Simulation summary

Formula; Space group; Case; Functional; Remark; Result; observed
B20 PtAl; P213; -; r²SCAN; -; "Poisson's ratio (Voigt–Reuss–Hill average) 0.320; aggregate compressional wave velocity VP 4.980 km/s; polycrystalline shear wave velocity 2.561 km/s; Debye characteristic temperature from elastic data 350.1 K"; -
Sn3MgS4; Pm-3m; -; GGA-PBEsol; -; "Poisson's ratio (Voigt–Reuss–Hill average) 0.279; aggregate compressional wave velocity VP 4.759 km/s; polycrystalline shear wave velocity 2.634 km/s; Debye characteristic temperature from elastic data 309.9 K"; -
Ag3Cd; Pm-3m; on the lattice of Ag3In; r²SCAN; -; "Poisson's ratio (Voigt–Reuss–Hill average) 0.364; aggregate compressional wave velocity VP 3.464 km/s; polycrystalline shear wave velocity 1.602 km/s; Debye characteristic temperature from elastic data 203.5 K"; -
cubic ruthenium diselenide; -; -; rev-vdW-DF2; -; "Poisson's ratio (Voigt–Reuss–Hill average) 0.231; aggregate compressional wave velocity VP 5.837 km/s; polycrystalline shear wave velocity 3.450 km/s; Debye characteristic temperature from elastic data 435.8 K"; -
ordered SnAs0.25P0.75; Pm-3m; -; GGA-PBEsol; -; "Poisson's ratio (Voigt–Reuss–Hill average) 0.285; aggregate compressional wave velocity VP 4.693 km/s; polycrystalline shear wave velocity 2.573 km/s; Debye characteristic temperature from elastic data 306.9 K"; -
MoFeIr2; Pmmm; -; r²SCAN; not the ground state; "Poisson's ratio (Voigt–Reuss–Hill average) 0.277; aggregate compressional wave velocity VP 5.561 km/s; polycrystalline shear wave velocity 3.087 km/s; Debye characteristic temperature from elastic data 424.2 K"; -
tetragonal barium tungsten oxide; -; started as C2/c; r²SCAN; -; "Poisson's ratio (Voigt–Reuss–Hill average) 0.319; aggregate compressional wave velocity VP 3.946 km/s; polycrystalline shear wave velocity 2.033 km/s; Debye characteristic temperature from elastic data 264.3 K"; -
α-Sn; Fd-3m; -; r²SCAN; -; "Poisson's ratio (Voigt–Reuss–Hill average) 0.252; empirically estimated Vickers hardness 3.825 GPa; aggregate compressional wave velocity VP 3.704 km/s; polycrystalline shear wave velocity 2.132 km/s; Debye characteristic temperature from elastic data 214.7 K"; "Debye temperature = 210 K (gray, calorimetric, low-temperature limit); Sn (I41/amd): Poisson's ratio = 0.36, Vickers hardness = 5 kgf/mm² (typical value), longitudinal speed of sound = 3.32 km/s (polycrystal, 295 K), transverse speed of sound = 1.67 km/s (298 K)"
ZrAu3S4; P-43m; -; GGA-PBEsol; -; "Poisson's ratio (Voigt–Reuss–Hill average) 0.295; aggregate compressional wave velocity VP 2.760 km/s; polycrystalline shear wave velocity 1.488 km/s; Debye characteristic temperature from elastic data 168.6 K"; -
TiIrCu4; F-43m; -; r²SCAN; -; "Poisson's ratio (Voigt–Reuss–Hill average) 0.349; aggregate compressional wave velocity VP 5.156 km/s; polycrystalline shear wave velocity 2.482 km/s; Debye characteristic temperature from elastic data 358.6 K"; -
TaW2; Fd-3m; -; GGA-PBEsol; -; "Poisson's ratio (Voigt–Reuss–Hill average) 0.355; aggregate compressional wave velocity VP 4.675 km/s; polycrystalline shear wave velocity 2.218 km/s; Debye characteristic temperature from elastic data 288.8 K"; -
BeTiIrAl; F-43m; -; DFT-LDA; -; "Poisson's ratio (Voigt–Reuss–Hill average) 0.330; aggregate compressional wave velocity VP 5.819 km/s; polycrystalline shear wave velocity 2.932 km/s; Debye characteristic temperature from elastic data 418.3 K"; -
Sr3NiO; Pm-3m; -; LDA+U; -; "Poisson's ratio (Voigt–Reuss–Hill average) 0.285; aggregate compressional wave velocity VP 4.213 km/s; polycrystalline shear wave velocity 2.311 km/s; Debye characteristic temperature from elastic data 266.1 K"; -
calcium indium oxide; Fd-3m; -; GGA-PBEsol; -; "Poisson's ratio (Voigt–Reuss–Hill average) 0.365; aggregate compressional wave velocity VP 5.738 km/s; polycrystalline shear wave velocity 2.642 km/s; Debye characteristic temperature from elastic data 366.4 K"; -
Rb2O; Fm-3m; on the lattice of K2O; GGA-PBEsol; -; "Poisson's ratio (Voigt–Reuss–Hill average) 0.361; aggregate compressional wave velocity VP 4.055 km/s; polycrystalline shear wave velocity 1.892 km/s; Debye characteristic temperature from elastic data 229.2 K"; -
TlGaF6; R-3; on the lattice of InGaF6; GGA-PBEsol; doubtful: two programs disagree under PBEsol; Poisson's ratio (Voigt–Reuss–Hill average) 0.212; -
CaBi2O4; Fd-3m; -; GGA-PBEsol; -; "Poisson's ratio (Voigt–Reuss–Hill average) 0.364; aggregate compressional wave velocity VP 4.528 km/s; polycrystalline shear wave velocity 2.093 km/s; Debye characteristic temperature from elastic data 271.4 K"; -
ScRu2; Fd-3m; -; HISS; -; "Poisson's ratio (Voigt–Reuss–Hill average) 0.396; aggregate compressional wave velocity VP 5.708 km/s; polycrystalline shear wave velocity 2.372 km/s; Debye characteristic temperature from elastic data 318.0 K"; -
PbHg3Te4; P-43m; -; BEEF-vdW; -; "Poisson's ratio (Voigt–Reuss–Hill average) 0.438; aggregate compressional wave velocity VP 2.171 km/s; polycrystalline shear wave velocity 0.723 km/s; Debye characteristic temperature from elastic data 70.73 K"; -
Cs2RbIrO6; Fm-3m; -; r²SCAN; -; "Poisson's ratio (Voigt–Reuss–Hill average) 0.312; aggregate compressional wave velocity VP 3.340 km/s; polycrystalline shear wave velocity 1.746 km/s; Debye characteristic temperature from elastic data 216.4 K"; -
HfVF6; Fm-3m; -; WC; -; Poisson's ratio (Voigt–Reuss–Hill average) 0.344; -
Pd7Ge; Fm-3m; -; r²SCAN; -; "Poisson's ratio (Voigt–Reuss–Hill average) 0.398; aggregate compressional wave velocity VP 4.565 km/s; polycrystalline shear wave velocity 1.881 km/s; Debye characteristic temperature from elastic data 257.6 K"; -
Sr3MnFeO7; Cmmm; -; GGA-PBEsol; -; "Poisson's ratio (Voigt–Reuss–Hill average) 0.261; aggregate compressional wave velocity VP 6.699 km/s; polycrystalline shear wave velocity 3.808 km/s; Debye characteristic temperature from elastic data 551.3 K"; -
Si3Sb4; P-43m; -; r²SCAN; -; "Poisson's ratio (Voigt–Reuss–Hill average) 0.259; aggregate compressional wave velocity VP 4.160 km/s; polycrystalline shear wave velocity 2.372 km/s; Debye characteristic temperature from elastic data 258.0 K"; -
LiVPtHg; F-43m; on the lattice of LiVPtZn; GGA-PBEsol; -; Poisson's ratio (Voigt–Reuss–Hill average) 0.411; -
Ni2AgPb; Fm-3m; -; r²SCAN; -; Poisson's ratio (Voigt–Reuss–Hill average) 0.399; -
WCu7; Fm-3m; -; r²SCAN; -; "Poisson's ratio (Voigt–Reuss–Hill average) 0.354; aggregate compressional wave velocity VP 4.872 km/s; polycrystalline shear wave velocity 2.319 km/s; Debye characteristic temperature from elastic data 337.0 K"; -
NS2; Im-3; -; BEEF-vdW; -; Poisson's ratio (Voigt–Reuss–Hill average) 0.269; -
Ba4SO3; P-43m; -; GGA-PBEsol; -; "Poisson's ratio (Voigt–Reuss–Hill average) 0.447; aggregate compressional wave velocity VP 3.404 km/s; polycrystalline shear wave velocity 1.052 km/s; Debye characteristic temperature from elastic data 116.9 K"; -
Ba6SnO8; Fm-3m; on the lattice of Sr6SnO8; r²SCAN; -; "Poisson's ratio (Voigt–Reuss–Hill average) 0.372; aggregate compressional wave velocity VP 5.759 km/s; polycrystalline shear wave velocity 2.598 km/s; Debye characteristic temperature from elastic data 336.3 K"; -
YAl12; Fm-3m; -; r²SCAN; -; Poisson's ratio (Voigt–Reuss–Hill average) 0.375; -
Ta7Ge; Pm-3; -; r²SCAN; -; "Poisson's ratio (Voigt–Reuss–Hill average) 0.294; aggregate compressional wave velocity VP 4.558 km/s; polycrystalline shear wave velocity 2.463 km/s; Debye characteristic temperature from elastic data 313.6 K"; -